DFT results

Calculations on CsCl-type nickel monoaluminide (-2% axial strain in the [110] direction) with PET-OMat-S (machine-learned potential) yield a cell volume per atom of 11.9 Å³/atom. Experiment gives unstrained NiAl (Pm-3m) a volume of 11.96 Å³/atom (diffraction).

With r2SCAN meta-GGA, we obtain for cubic silver oxide a cell volume per atom of 17.9 Å³/atom. As measured, it has a volume of 17.50 Å³/atom (diffraction).

With MACE-MPA-0 (machine-learned potential), we obtain for Cu12Sn2SiGe [Fmm2] (-3% isotropic strain within the (010) plane) a cell volume per atom of 13.3 Å³/atom.

With DFT (PBE), we obtain for HfNbV2O8 [C2/m] (no spin) a cell volume per atom of 11.2 Å³/atom.

Calculations on Sb2O5 [P21/c] (+0.8% biaxial strain in the (100) plane) with PET-MAD-S 1.6 (machine-learned potential) yield a cell volume per atom of 11.6 Å³/atom. When unstrained Sb2O5 (C2/c) is measured, the volume is 11.37 Å³/atom (diffraction).

Calculations on C15 HfZn2 [Fd-3m] with r2SCAN meta-GGA yield a cell volume per atom of 16.1 Å³/atom. When it is measured, the volume is 16.34 Å³/atom (diffraction).

Calculations on Sr3TiV2O9 [P-3m1] with PBE+U yield a cell volume per atom of 12.5 Å³/atom.

With DFT (PBE), we obtain for ScAuGe [P63mc] a cell volume per atom of 19.0 Å³/atom. In the lab, it shows a volume of 18.34 Å³/atom (diffraction).

Calculations on RbKMg2F6 [P4/mmm] (-0.8% isotropic strain within the (001) plane) with PET-OMat-S (machine-learned potential) yield a cell volume per atom of 13.6 Å³/atom.

Calculations on GeS2 [I-42d] with optB88-vdW (remark: doubtful: it relaxed to a cell whose proportions differ from the given one's by over 8%) yield a cell volume per atom of 23.6 Å³/atom. Experiment gives it a volume of 22.88 Å³/atom (diffraction).

With MACE-MPA-0+D3(BJ) (machine-learned potential), we obtain for HfZrO3Se [Pmm2] a cell volume per atom of 16.1 Å³/atom.

With DFT (PBEsol), we obtain for Zn2Ge [Fd-3m] a cell volume per atom of 16.1 Å³/atom.